hybrid DFT (HSE06) run on trigonal Li2SrPbSb2 (P-3m1) finished: computed bandgap = 0.93 eV
DFT (r2SCAN) run on Zr3PdPt2ZnAl2 (Amm2) finished: computed bandgap = 0.00 eV
DFT (r2SCAN) run on monoclinic V2Mo3Al (C2/m) finished: computed bandgap = 0.00 eV
hybrid DFT (HSE06) run on orthorhombic KMoO2F3 (Imma) finished: computed bandgap = 5.15 eV
r2SCAN+rVV10 run on orthorhombic Ca5Sb4 (Cmce) finished: computed bandgap = 0.00 eV
hybrid DFT (HSE06) run on rhombohedral La2ZnRhO6 (R-3) finished: computed bandgap = 1.40 eV
DFT (r2SCAN) run on trigonal Gd6Al2SiS14 (P3) finished: computed bandgap = 2.51 eV
hybrid DFT (HSE06) run on C20H34N4O8 (P-1) finished: computed bandgap = 4.87 eV
DFT (r2SCAN) run on Mn2Pd8Te (Immm) finished: computed bandgap = 0.00 eV
hybrid DFT (HSE06) run on trigonal MgTaTeO6 (P-31c) finished: computed bandgap = 0.65 eV
hybrid DFT (HSE06) run on tetragonal Sr5OS4 (I4) finished: computed bandgap = 3.65 eV
hybrid DFT (HSE06) run on orthorhombic CaAgSb (Pnma) finished: computed bandgap = 0.42 eV
hybrid DFT (HSE06) run on monoclinic Na4BiH (C2/m) finished: computed bandgap = 1.24 eV
hybrid DFT (HSE06) run on monoclinic CaGe3Se4 (Pm) finished: computed bandgap = 0.92 eV
r2SCAN+rVV10 run on Ag2MnGeSe4 (Pmn21) finished: computed bandgap = 0.75 eV
hybrid DFT (HSE06) run on FeCH3PO3·H2O (P21) finished: computed bandgap = 4.11 eV
DFT (r2SCAN) run on orthorhombic FeCo5 (Cmmm) finished: computed bandgap = 0.00 eV
hybrid DFT (HSE06) run on HfZr2Ni2Rh2As4 (Pm) finished: computed bandgap = 0.00 eV
hybrid DFT (HSE06) run on monoclinic K3ErBi2Te6 (C2/m) (remark: 4f levels left out) finished: computed bandgap = 2.26 eV
hybrid DFT (HSE06) run on monoclinic Na3Ti2VSe6 (C2/m) finished: computed bandgap = 0.87 eV
hybrid DFT (HSE06) run on trigonal Cs3I2Cl (P-3m1) finished: computed bandgap = 5.02 eV
hybrid DFT (HSE06) run on CeZrGe2O8 (I-4m2) finished: computed bandgap = 3.79 eV
hybrid DFT (HSE06) run on layered double perovskite Cs4CuSb2Cl12 finished: computed bandgap = 1.45 eV [measured: band gap = 1.0 eV (2D triple-layered perovskite, direct)]
hybrid DFT (HSE06) run on trigonal KTmCdBr6 (P-31c) (remark: 4f levels left out) finished: computed bandgap = 4.73 eV
r2SCAN+U+rVV10 run on triclinic CsCrSn2Br8 (P-1) finished: computed bandgap = 1.55 eV
DFT (r2SCAN) run on orthorhombic Sc2Pd3Cu3 (Pmmm) finished: computed bandgap = 0.00 eV
DFT (r2SCAN) run on tetragonal AgCdF4 (I4/mcm) finished: computed bandgap = 1.36 eV
hybrid DFT (HSE06) run on monoclinic Cs4B2O5 (Cm) finished: computed bandgap = 4.04 eV
DFT (r2SCAN) run on tetragonal Na2BeTiS4 (I-4) finished: computed bandgap = 2.47 eV
hybrid DFT (HSE06) run on Tl2LaYS4 (P2/m) finished: computed bandgap = 2.23 eV
DFT (r2SCAN) run on rhombohedral ZrTaMn4 (R3m) finished: computed bandgap = 0.00 eV
hybrid DFT (HSE06) run on orthorhombic yttrium orthophosphate (Cmcm) finished: computed bandgap = 7.70 eV [measured: YPO4 (I41/amd): optical gap = 8.55 eV (powder, 7 K, exciton peak in VUV luminescence excitation spectrum)]